DFT results

formula & space group & case & theory & remark & result & expt. \\
\hline
(11-20) hexagonal lanthanum sesquioxide surface & P-3m1, no. 164 & d_slab = 5.9 Å & HSE06@PBE & - & calculated bandgap 3.74 eV & bulk La2O3 (P-3m1): band gap 6.0 eV \\
GaAlO3 & R-3 & (11-20) surface, 4.9 Å film & PBEsol & - & IP 6.82 eV & - \\
Hf2O8TiV & Cm, no. 8 & - & PBEsol & - & largest atomic spin magnetic moment 0.947 μB & - \\
GaInSb2 & P3m1, no. 156 & neutral vacant In site (Va_In), supercell size: 36 atoms & LDA & - & average displacement of first-nearest-neighbor atoms away from the defect site -0.488 Å; max. displacement of host atoms 0.539 Å & - \\
(100) CoNiSi6Ti surface & I4mm, no. 107 & d_slab = 5.5 Å & PBE & - & calculated bandgap 0.00 eV & - \\
η-Hf3N2 & R-3m & (11-20) surface, 8.0 Å film & r2SCAN & - & surface formation energy 2.67 J/m^2 & - \\
CGeSi2 & P3m1, no. 156 & - & PBE & - & DOS within ~0.2 eV of EF 0.189 states/eV per atom & - \\
(11-20) CdPbTe2 surface & R-3m, no. 166 & d_slab = 8.8 Å & PBE & - & calculated bandgap 0.54 eV & - \\
Mg2O3Zn & P-3m1, no. 164 & neutral vacant Zn site (Va_Zn), supercell size: 24 atoms & r2SCAN+D3(BJ)-ATM & - & calculated max. energy gap near EF 4.248 eV; calculated energy gap between occupied and unoccupied states 0.000 eV & - \\
MoSeTe3W & P3m1, no. 156 & Se-site Bi (Bi_Se), site fraction 1/4 & PET-MAD-S 1.6 (machine-learned potential) & doubtful: it includes the strain energy of another functional's geometry & energy of substitution 1.65 eV & - \\
BaSiO3 & P212121 & - & PBEsol & - & formation energy per atom -3.04 eV atom⁻¹ & formation enthalpy -1623.6 kJ/mol (298 K) \\
Ga2In2S3Se & P3m1, no. 156 & In-site Hg (Hg_In) (next to 1 In and 3 Se), biaxial ε∥ = +1.5% on (0001), doping level 1/8 & PBE+D3 & doubtful & total spin magnetic moment of the cell 0.207 μB; largest atomic spin magnetic moment 0.015 μB & - \\
Ga2InP3 & P21, no. 4 & - & r2SCAN & - & lattice parameter a 3.940 Å; unit-cell parameter b 6.500 Å; c 10.48 Å & - \\
As3In8PSb4 & P3m1, no. 156 & - & PBEsol & - & volume per atom 31.0 Å^3/atom & - \\
Cd5HgSe3Te3 & Cm, no. 8 & - & Stillinger-Weber (force field) & - & VRH shear modulus G 22.61 GPa; E_Hill 58.48 GPa; VRH Poisson's ratio 0.293; longitudinal sound velocity vl (polycrystalline) 3.528 km/s; speed of sound (shear waves, polycrystal) 1.907 km/s; Debye temperature (elastic) 202.2 K & - \\
γ-trigermanium tetranitride & - & neutral vacant N site (Va_N), germanium-rich, 28 atoms/cell & MACE-MPA-0 (machine-learned potential) & - & formation enthalpy 1.94 eV & - \\
In3GaAs2Sb2 & Pm & neutral In vacancy (site 1 of 3), 32-atom cell, from the pure elements & revPBE & doubtful: it includes the strain energy of another functional's geometry & formation enthalpy 0.62 eV & - \\
diantimony tritelluride (Sb2Te3) & Pnma, no. 62 & - & SevenNet-0+D3(BJ) (machine-learned potential) & - & volume per atom 31.6 Å^3/atom & Sb2Te3 (R-3m): volume 31.97 Å³/atom (302 K, diffraction) \\
BeCo2Ti & Fm-3m, no. 225 & Ti-site W (W_Ti), doped with 25% tungsten & PBEsol & doubtful & DOS within ~0.4 eV of EF 0.508 states/eV per atom & - \\
(11-20) hexagonal indium mononitride surface & - & d_slab = 5.4 Å & PBE+D3 & - & electron affinity (EA) 4.83 eV & InN (P63mc): electron affinity 5.8 eV (approximate) \\
As4GaIn4P & Imm2, no. 44 & - & PBEsol & - & lattice parameter a 4.208 Å; unit-cell parameter b 4.220 Å; c 29.84 Å; volumetric mass density 5.388 g/cm3; average nearest-neighbor distance ⟨dNN⟩ 2.565 Å; min. internuclear distance 2.441 Å & - \\
CdPbSSe & P3m1, no. 156 & Cd-site Tl (Tl_Cd), site fraction 1/9 & mBJ & - & calculated max. energy gap near EF 1.025 eV; calculated energy gap between occupied and unoccupied states 0.000 eV & - \\
(001) rutile hafnium(IV) oxide surface & - & d_slab = 8.0 Å & r2SCAN & - & IP 5.45 eV & - \\
Mo2PAs3 & Cm & - & PBEsol & - & DOS within ~0.4 eV of EF 0.343 states/eV per atom & - \\